Computed values

Ca2InSbO6 [R3]
functional: HSE
calculated bandgap energy: 3.9 eV
experiment: Ca2InSbO6 (P21/c): band gap 4.5 eV (powder, diffuse reflectance)

B2 IrAl [Pm-3m], +3% uniaxial strain along [110]
functional: DFT-LDA
calculated bandgap energy: 0.0 eV